{"compound": "Ta5Ni4Si4", "space_group": "I4/m", "method": "GGA-PBE", "heat of formation [eV/atom]": -0.6}
{"compound": "MoReS3Se", "space_group": "P3m1", "method": "revPBE", "remark": "doubtful: it includes the strain energy of another functional's geometry", "heat of formation [eV/atom]": -0.4}
{"compound": "CrCoTe2", "space_group": "P-3m1", "method": "SevenNet-l3i5 (machine-learned potential)", "heat of formation [eV/atom]": -0.1}
{"compound": "AgAlTe2O8", "space_group": "P2/c", "method": "GGA-PBEsol", "heat of formation [eV/atom]": -1.3}
{"compound": "calcium mercury bromide CaHgBr3", "space_group": "R3c", "method": "PBE+D3(BJ)", "remark": "doubtful: it includes the strain energy of another functional's geometry", "heat of formation [eV/atom]": -1.4}
{"compound": "zinc-blende BP", "space_group": "F-43m", "method": "rSCAN", "remark": "doubtful: it includes the strain energy of another functional's geometry", "heat of formation [eV/atom]": -0.5, "experiment": "formation enthalpy = -115.5 kJ/mol (298 K, fluorine combustion calorimetry)"}
{"compound": "tungsten molybdenum silicide W2MoSi6", "space_group": "Immm", "method": "PET-OMat-S (machine-learned potential)", "heat of formation [eV/atom]": -0.4}
{"compound": "ErHf intermetallic", "space_group": "P-6m2", "method": "GGA-PBEsol", "heat of formation [eV/atom]": 0.1}
{"compound": "Nb3AsP2", "space_group": "C2", "method": "GGA-PBE", "remark": "doubtful: it includes the strain energy of another functional's geometry", "heat of formation [eV/atom]": -0.9}
{"compound": "sodium mercury arsenide NaHgAs", "space_group": "P4/nmm", "method": "PBE+D3(BJ)", "heat of formation [eV/atom]": -0.2}
{"compound": "vanadium tungsten nitride VWN2", "space_group": "Pmm2", "method": "GGA-PBE", "remark": "doubtful: it includes the strain energy of another functional's geometry", "heat of formation [eV/atom]": -0.7}
{"compound": "bismuth ruthenium oxide BiRuO3", "space_group": "Pm-3m", "method": "GGA-PBEsol", "heat of formation [eV/atom]": -0.8}
{"compound": "RhCu intermetallic", "space_group": "P-6m2", "method": "AM05", "remark": "doubtful: it includes the strain energy of another functional's geometry", "heat of formation [eV/atom]": 0.1}
{"compound": "titanium palladium nickel silicide Ti2PdNiSi4", "space_group": "Pm", "method": "PET-OMat-S (machine-learned potential)", "heat of formation [eV/atom]": -0.4}
{"compound": "Sn2Si2Ge3C", "space_group": "Fmm2", "method": "PET-OMat-S (machine-learned potential)", "heat of formation [eV/atom]": 0.2}
{"compound": "TaHf2Si3C6", "space_group": "P3m1", "method": "GGA-PBE", "remark": "doubtful: it includes the strain energy of another functional's geometry", "heat of formation [eV/atom]": -0.1}
{"compound": "titanium vanadium germanide TiVGe4", "space_group": "F222", "method": "PET-OMAD-S (machine-learned potential)", "heat of formation [eV/atom]": -0.4}
{"compound": "wurtzite CdSe", "method": "AM05", "heat of formation [eV/atom]": -0.6, "experiment": "formation enthalpy = -144.8 kJ/mol"}
{"compound": "HfSiO4", "space_group": "Ima2", "method": "GGA-PBE", "heat of formation [eV/atom]": -3.0, "experiment": "HfSiO4 (hafnon (zircon structure), I41/amd): formation enthalpy = -2050.6 kJ/mol, or -3.5422 eV/atom (298 K, drop solution calorimetry)"}
{"compound": "Ti3GeO8", "space_group": "P4/mmm", "method": "vdW-DF-C09", "remark": "doubtful: it includes the strain energy of another functional's geometry", "heat of formation [eV/atom]": -2.7}
{"compound": "zirconium molybdenum tungsten silicide Zr2MoWSi8", "space_group": "C222", "method": "WC", "remark": "doubtful: it includes the strain energy of another functional's geometry", "heat of formation [eV/atom]": -0.5}
{"compound": "Al8Se7S", "space_group": "Pm", "method": "PET-OMAD-S+D3(BJ) (machine-learned potential)", "heat of formation [eV/atom]": -0.6}
{"compound": "tantalum platinum selenide TaPt2Se6", "space_group": "C2/m", "method": "rev-vdW-DF2", "heat of formation [eV/atom]": -0.4}
{"compound": "In2Al4NAs5", "space_group": "P3m1", "method": "GGA-PBE", "remark": "doubtful: it includes the strain energy of another functional's geometry", "heat of formation [eV/atom]": -0.3}